Within r2SCAN meta-GGA, ScNiRu (space group Imma) is found to have a heat of formation of -0.4 eV atom⁻¹.
Within r2SCAN meta-GGA, α-Ca3N2 (no spin) is found to have an atomic volume of 19 Å³ per atom.
Within r2SCAN meta-GGA, Sb2O3 (space group Fd-3m, cubic) is found to have a magnetization M of 0.0 μB/atom.
Within r2SCAN+rVV10, the (102) face of AgCd2GaSe4 (space group I-42m, tetragonal) is found to have an ionization potential (IP) of 5.8 eV.
Within r2SCAN meta-GGA, V4SiTe4S4 (space group F-43m, cubic) is found to have a mass density of 4.72 g/cm3, a decomposition energy (negative if stable) of 69 meV/atom and a cohesive energy per atom of 4.19 eV atom⁻¹.
Within r2SCAN meta-GGA, the (01-12) surface of HfTi2C3 (space group P-3m1) is found to have an E_surf of 1.8 J m-2.
The (11-21) surface of Ti6CN (space group P-31c) was studied in r2SCAN meta-GGA, where its E_surf equals 2.4 J m-2.
Within GGA-PBEsol, Ir3Sn7 (space group Im-3m, cubic) is found to have a magnetization M of 0.0 μB/atom.
Within anisotropic Eliashberg theory in r2SCAN, W2CoB2 (space group Immm, orthorhombic) is found to have a superconducting transition temperature from anisotropic Eliashberg theory with the r2SCAN functional of 0.2 K.
Co3Ga2Ge2 (space group Immm, orthorhombic) was studied in PBEsol+DMFT at 600 K with a fixed double counting, where its magnetic-ion contribution to the states at the poorer edge of the DMFT gap (0 if there is no gap or a wide band sets it) equals 0.00 % and its mean long-time local moment on cobalt in dynamical mean-field theory equals 0.20 μ_B.
inverse Heusler Fe2CoSi (space group F-43m, cubic) was studied in r2SCAN+DMFT at 600 K with a fixed double counting, where its magnetic-ion contribution to the states at the poorer edge of the DMFT gap (0 if there is no gap or a wide band sets it) equals 0.00 % and its mean long-time local moment on iron in dynamical mean-field theory equals 1.50 μ_B.
Within HSE06 hybrid DFT, Ba3Ga(BO3)3 (space group R-3, rhombohedral) is found to have a calculated lowest direct bandgap of 6.04 eV and a calculated band gap including spin-orbit coupling of 5.87 eV.
Within r2SCAN+rVV10, ordered Hf0.5Zr1.5Se3 (space group C2/m, monoclinic) is found to have a heat of formation of -1.6 eV atom⁻¹.
orthorhombic NdNiO3 was studied in r2SCAN meta-GGA, where its atomic volume equals 11 Å³ per atom. In experiments on it, the volume is 11.03 Å³/atom (diffraction).
Within rev-vdW-DF2, HfSe3 (space group P21/m, monoclinic) is found to have a mass density of 7.36 g/cm3 and a decomposition energy (negative if stable) of -23 meV/atom.
Within PBEsol+DMFT at 600 K with a fixed double counting, paramagnetic, NbNiRh2 (space group R-3m, rhombohedral) (double counting: fixed, kelvin: 600) is found to have a calculated paramagnetic-phase band gap from dynamical mean-field theory of 0.0 eV, a DFT+DMFT mass enhancement factor of 1.37, a γ_DMFT per f.u. of 9.4 mJ/(mol K²), a maximum persistent local magnetic moment along one axis in the paramagnetic state (DMFT) of 0.20 μ_B and a maximum DMFT instantaneous local moment √⟨m_z²⟩ of 1.72 μ_B.
The (1-10) face of Ba3SrSb2O9 (space group P-1, triclinic) was studied in r2SCAN meta-GGA, where its E_surf equals 1.0 J m-2.
Ti3NbAl2 (space group P-3m1) was studied in PBEsol with the coupling to phonons, where its γ equals 26.46 mJ/(mol K²).
AgHg2AlTe4 (space group I-42m, tetragonal) was studied in r2SCAN+rVV10, where its bulk modulus B equals 46 GPa.
The (110) face of MgBeTe2 (space group I-42d, tetragonal) was studied in r2SCAN+rVV10, where its E_surf equals 0.5 J m-2.
Sc6Bi5Te (space group C2/m, monoclinic) was studied in r2SCAN meta-GGA, where its heat of formation equals -0.9 eV atom⁻¹.
Within r2SCAN meta-GGA, FeIr4 (space group I4/m, tetragonal) is found to have a heat of formation of -0.1 eV atom⁻¹.
Within a learned potential, at 300 K with vibrations, on a structure that the potential relaxed and DFT didn't, LiSrPO4 (space group P61, hexagonal) is found to have a mean atomic volume at T = 300 K from a machine-learned force field with lattice vibrations of 12.68 Å³ per atom.
MnPd6Bi (space group P4/mmm) was studied in r2SCAN meta-GGA (remark: the magnetic order is undecided), where its magnetization M equals 0.6 μB/atom.
Within r2SCAN meta-GGA, Fe2Pt (space group I41/amd, tetragonal) is found to have a magnetization M of 2.1 μB/atom.
Within r2SCAN meta-GGA, Ti3SnC (space group Cmcm, orthorhombic) is found to have a magnetization M of 0.0 μB/atom.
ilmenite-type ZnTiO3 (space group R-3, rhombohedral) was studied in AFQMC on the volume (with the RPA's size correction and r2SCAN's curve), where its AFQMC bulk modulus equals 179.2 GPa and its V0 (AFQMC) equals 10.34 Å³ per atom.
CsErZnTe3 (space group Cmcm, orthorhombic) was studied in HSE06+D3, where its atomic volume equals 33 Å³ per atom. In experiments on CsErZnTe3 (Cmcm), the volume is 35.01 Å³/atom (153 K, diffraction).
Within r2SCAN meta-GGA, the (013) face of NdFeRu (space group Imma, orthorhombic) is found to have an E_surf of 1.5 J m-2.
LiCaBi (space group F-43m, cubic) was studied in HSE06 hybrid DFT, where its calculated electronic band gap equals 1.9 eV.
Within r2SCAN meta-GGA, AgAlSnTe4 (space group I-4, tetragonal) is found to have a calculated lowest direct bandgap of 1.21 eV.
Within r2SCAN+rVV10, the (001) face of SrCaMgAs2 (space group Cmc21, orthorhombic) (remark: may be polar) is found to have an E_surf of 0.8 J m-2.